Calculated properties

We ran r2SCAN meta-GGA on tetragonal AsCu2Li4S8Sb (space group #81) and found that its bulk modulus B_0 is 43 GPa.

When a (010)-oriented surface of monoclinic Br23Cs8Pb8Tl (space group #8) is calculated with r2SCAN+rVV10 (remark: perhaps lowered by a distortion), the surface energy per unit area is 0.21 J/m^2.

We ran HSE06 hybrid DFT on RbAgGeF6 (space group P63mc) and found that its volume is 20.2 A^3/atom.

In experiments on Ti2O3 (corundum, R-3c), the band gap is 0.2 eV (298 K). We ran G0W0@HSE06 on Ti2O3 (space group Immm) (start: HSE06) and found that its E_g (G0W0/HSE06) is 2.03 eV, its minimum direct quasiparticle gap within a single spin channel (G_0W_0, HSE06 starting point) is 2.08 eV, its CBM exchange splitting (G0W0, HSE06 starting point) is 0.00 eV and its valence band edge spin splitting (HSE06+G0W0) is 0.00 eV.

When orthorhombic AsSc3Te (space group #62) is calculated with DFT (PBEsol), the bulk modulus B_0 is 85 GPa.

When orthorhombic AuCK (space group #63) is calculated with r2SCAN meta-GGA, the ρ is 5.66 g cm⁻³, the cohesive energy E_c is 4.17 eV/atom and the DOS at E_F is 0.102 per eV per atom.

We ran HSE06 hybrid DFT on monoclinic AlCuGe2P4 (space group #7) and found that its theoretical energy band gap is 1.37 eV.

When monoclinic B3La3N (space group #12) is calculated with r2SCAN meta-GGA (remark: the magnetic order is undecided), the total magnetic moment per atom is 0.06 μB per atom.

When tetragonal HfN4Sc2Ta (space group #123) is calculated with r2SCAN meta-GGA, the shear modulus G is 188 GPa and the elastic modulus is 457 GPa.

We ran r2SCAN+rVV10 on trigonal Si5C5H2 (space group #156) and found that its formation energy is -0.27 eV/atom.

We ran r2SCAN meta-GGA on pyrochlore Lu2Ge2O7 (space group Fd-3m) and found that its static relative permittivity is 18.9.

We ran r2SCAN meta-GGA on ThRu3 (space group R-3m) and found that its volume is 17.8 A^3/atom.

We ran r2SCAN meta-GGA on cubic CNi48Ti16 (space group #225) (ISPIN = 1) and found that its volume is 11.3 A^3/atom.

We ran HSE06 hybrid DFT on cubic Ba3O12Sc2W2 (space group #224) and found that its theoretical direct gap E_g^dir is 3.66 eV.

We ran r2SCAN meta-GGA on orthorhombic CuLuO6Y2 (space group #67) and found that its ρ is 6.68 g cm⁻³, its E_hull (compound itself excluded from the hull) is 101 meV atom⁻¹ and its cohesive energy E_c is 6.34 eV/atom.

When cubic CeN2Pm (space group #227) is calculated with r2SCAN meta-GGA (remark: 4f moments left out; the magnetic order is undecided), the total magnetic moment per atom is 0.14 μB per atom.

Measurements on PtBi2 (P31m) find a band gap of 0 eV (trigonal layered, metallic, no gap). We ran r2SCAN+rVV10 on trigonal PtBi2 (platinum dibismuthide) (space group #157) and found that its theoretical energy band gap is 0.00 eV.

We ran r2SCAN meta-GGA on tetragonal AlHg2Ni2Rh3Zn3 (space group #107) and found that its formation energy is -0.37 eV/atom.

We ran r2SCAN meta-GGA on rhombohedral Cu2LuNi3 (space group #160) (slab: large) (remark: −0.41 eV on another face) and found that its r2SCAN adsorption energy of H relative to that of N is 0.22 eV.

We ran HSEsol on MgAl3GeN5 (space group Cmc21) and found that its total magnetic moment per atom is 0.00 μB per atom.

When the (102) surface of CaCoGa5 (space group P4/mmm) (no spin) is calculated with r2SCAN meta-GGA, the electron work function is 3.96 eV.

We ran r2SCAN meta-GGA on a (01-14)-oriented surface of trigonal GaLa6Te5 (space group #164) and found that its H2 adsorption energy ΔE_ads in the molecular state from r2SCAN is -0.16 eV.

We ran r2SCAN+U+rVV10 on rhombohedral Mo2Ni6O17V2 (space group #155) and found that its formation energy is -1.69 eV/atom.

We ran r2SCAN+U on Cu3Al2W2O12 (space group Pn-3) and found that its maximum atomic magnetic moment μ_max is 0.69 μB, its μ_0M is 0.00 T and its E(lowest non-FM order) − E(FM) is -1 meV per magnetic atom.